DFT results

Calculations on scheelite-type KReO4 with HSE06 hybrid DFT yield a computed electronic band gap of 5.62 eV.

With HSE06 hybrid DFT, we obtain for cubic K2SrAs6 [Pa-3] a computed electronic band gap of 0.33 eV.

With HSE06 hybrid DFT, we obtain for monoclinic Ba3Be4Si4B4O21 [P2_1] a computed electronic band gap of 7.86 eV.

With HSE06 hybrid DFT, we obtain for rhombohedral BiAsTeSeS [R3m] a computed electronic band gap of 0.57 eV.

Calculations on rhombohedral TlIn3Te5 [R32] with HSE06 hybrid DFT yield a computed electronic band gap of 1.46 eV.

Calculations on tetragonal LiAlSnS4 [I-4] with HSE06 hybrid DFT yield a computed electronic band gap of 3.65 eV.

Calculations on TlIn(PO4)(OH) [Pna21] with HSE06 hybrid DFT yield a computed electronic band gap of 4.83 eV.

Calculations on rhombohedral MgWMo2N6 [R3m] with HSE06 hybrid DFT yield a computed electronic band gap of 1.50 eV.

Calculations on rhombohedral CdZnGe2O6 [R3] with HSE06 hybrid DFT yield a computed electronic band gap of 3.20 eV.

Calculations on monoclinic Ca3Cr2O8 [C2/c] with HSE06 hybrid DFT yield a computed electronic band gap of 2.44 eV.

With HSE06 hybrid DFT, we obtain for trigonal GeO2 [P-31m] a computed electronic band gap of 3.13 eV. As measured, GeO2 (rutile, P42/mnm) has a band gap of 4.68 eV.

With r2SCAN+U, we obtain for Na14Cu7Ti5Sn2O28 [P-1] a computed electronic band gap of 1.67 eV.

Calculations on MgGaSbSe [Pmm2] with HSE06 hybrid DFT yield a computed electronic band gap of 1.13 eV.

Calculations on orthorhombic GaAlO3 [Pna2_1] with r2SCAN meta-GGA yield a computed electronic band gap of 4.23 eV. In experiments on GaAlO3 (alloy, R-3c), the band gap is 6.45 eV (film, XPS energy-loss onset).

With HSE06 hybrid DFT, we obtain for tetragonal YOF [P4/n] a computed electronic band gap of 6.66 eV. In the lab, YOF (R-3m) shows a band gap of 7.2 eV (powder).

With HSE06 hybrid DFT, we obtain for trigonal TeO2 [P3_121] a computed electronic band gap of 3.76 eV. Experiment gives TeO2 (α, P41212) an optical gap of 3.75 eV.